Computed values

Compound	Space group	Case	Theory	Remark	Result	observed
Na4AgCl5	Immm	-1.5% uniaxial strain along [010]	GLLB-SC	doubtful	reciprocal of the direction-averaged inverse hole effective mass 1.618 m₀	-
As2Se3	C2/m	+1% uniaxial strain along [001]	PBE+D3(BJ)	doubtful: the k-points may have missed a band edge, or a crossing of bands	reciprocal of the direction-averaged inverse hole effective mass 0.238 m₀	-
tetragonal CaTiO3	I4/mcm	-3% uniaxial strain along [110], other dimensions held	GLLB-SC	-	reciprocal of the direction-averaged inverse hole effective mass 0.811 m₀	-
Sr2ZrSnO6	C2/m	-	DFT-LDA	-	reciprocal of the direction-averaged inverse hole effective mass 2.148 m₀; shear modulus (VRH average) 73.65 GPa; VRH Young's modulus 193.0 GPa; isotropic Poisson ratio (VRH) 0.310; v_L (polycrystal) 6.666 km/s	-
SrFe2HfO6	R3	+3% biaxial strain in the (0001) plane, other dimensions held	r²SCAN	-	reciprocal of the direction-averaged inverse hole effective mass 2.883 m₀; largest atomic spin magnetic moment 3.997 μB; total energy per atom referenced to zero strain 24.94 meV/atom; mean biaxial stress (tension positive) 10.83 GPa	-
ordered Si0.5Ge2.5N4	Pm	+1.6% biaxial strain in the (001) plane, other dimensions held	r²SCAN	doubtful	reciprocal of the direction-averaged inverse hole effective mass 1.671 m₀	-
Na2PdC2	P-3m1	-2% biaxial strain in the (0001) plane	GLLB-SC	doubtful	reciprocal of the direction-averaged inverse hole effective mass 0.820 m₀	-
ScPb2SbO6	P4/mmm	-	r²SCAN	-	reciprocal of the direction-averaged inverse hole effective mass 0.645 m₀	-
Ca4P2O	I4/mmm	+0.75% biaxial strain in the (110) plane	DFT-LDA	-	reciprocal of the direction-averaged inverse hole effective mass 0.513 m₀; total energy per atom referenced to zero strain 0.944 meV/atom; mean biaxial stress (tension positive) 1.072 GPa	-
ScInAlN3	I4mm	-	rSCAN	-	reciprocal of the direction-averaged inverse hole effective mass 0.684 m₀	-
tausonite (SrTiO3)	-	-4.5% biaxial strain in the (111) plane, other dimensions held	GLLB-SC	doubtful	reciprocal of the direction-averaged inverse hole effective mass 1.373 m₀	-
OsSnSe	Pmn21	-	vdW-DF-cx	doubtful	reciprocal of the direction-averaged inverse hole effective mass 1.371 m₀	-
ordered Sn0.5Ge0.5S	Pmn21	-	GLLB-SC	-	reciprocal of the direction-averaged inverse hole effective mass 0.358 m₀	-
ScSiGeNbO8	I-4m2	-	GGA-PBE	-	reciprocal of the direction-averaged inverse hole effective mass 2.857 m₀	-
InS	-	two-dimensional (2D) nanosheet, +0.5% biaxial strain in its plane	GGA-PBE	-	reciprocal of the direction-averaged inverse hole effective mass 0.553 m₀	-
PbIn2ZrO6	R32	-	GGA-PBE	-	reciprocal of the direction-averaged inverse hole effective mass 2.117 m₀	-
CuC5N3H4S	P21	-0.5% biaxial strain in the (001) plane	PBE+D3(BJ)	doubtful	reciprocal of the direction-averaged inverse hole effective mass 1.456 m₀	-
InScAl2N4	P3m1	+1% biaxial strain in the (10-10) plane	rVV10	-	reciprocal of the direction-averaged inverse hole effective mass 0.788 m₀; total energy per atom referenced to zero strain 2.254 meV/atom; mean biaxial stress (tension positive) 2.749 GPa	-
ordered InAl0.5Ga0.5O3	Cm	+1.5% biaxial strain in the (001) plane, other dimensions held	GGA-PBEsol	doubtful	reciprocal of the direction-averaged inverse hole effective mass 5.774 m₀	-
ordered Sn0.25Ge0.25Si0.5O2	P1	-0.75% uniaxial strain along [001]	GGA-PBEsol	doubtful	reciprocal of the direction-averaged inverse hole effective mass 5.211 m₀	-
ordered AlP0.5As0.25Sb0.25	Pmm2	-	GGA-PBE	doubtful	reciprocal of the direction-averaged inverse hole effective mass 0.368 m₀	-
ordered MgS0.25Se0.25Te0.5	I4/mmm	-	GGA-PBE	doubtful	reciprocal of the direction-averaged inverse hole effective mass 0.514 m₀	-
ordered MgS0.75Te0.25	Pm	+2.25% uniaxial strain along [010], other dimensions held	PW91	-	reciprocal of the direction-averaged inverse hole effective mass 0.733 m₀	-
MgGeN2	P3m1	-	r²SCAN	doubtful	reciprocal of the direction-averaged inverse hole effective mass 0.648 m₀	-
BiSbTe3	-	two-dimensional (2D) nanosheet, +1% biaxial strain in its plane	GGA-PBE	-	reciprocal of the direction-averaged inverse hole effective mass 0.497 m₀	-
LaY2LuO6	Pm	-	r²SCAN	doubtful	reciprocal of the direction-averaged inverse hole effective mass 1.182 m₀	-
Sn3N4	P31c	-	GGA-PBE	doubtful	reciprocal of the direction-averaged inverse hole effective mass 1.526 m₀	-
alpha-SnSe	Pnma	-	DFT-LDA	doubtful: the k-points may have missed a band edge, or a crossing of bands	reciprocal of the direction-averaged inverse hole effective mass 0.196 m₀	hole mass 0.2 m_e (orthorhombic Pnma (layered, black-phosphorus-like), Shubnikov-de Haas oscillations)
Ta2O5	Cmmm	-0.5% biaxial strain in the (100) plane	PBE+rVV10L	-	reciprocal of the direction-averaged inverse hole effective mass 2.124 m₀	-
ordered In0.4Al0.6As	R3m	+3% biaxial strain in the (0001) plane	DFT-LDA	-	reciprocal of the direction-averaged inverse hole effective mass 0.114 m₀; total energy per atom referenced to zero strain 18.28 meV/atom; mean biaxial stress (tension positive) 3.914 GPa	-
Sn2OF2	C2/m	-1% biaxial strain in the (001) plane	r²SCAN+rVV10	doubtful: the k-points may have missed a band edge, or a crossing of bands	reciprocal of the direction-averaged inverse hole effective mass 0.686 m₀	-
ZrGeTe4	Cmc21	-	rev-vdW-DF2	-	reciprocal of the direction-averaged inverse hole effective mass 0.382 m₀	-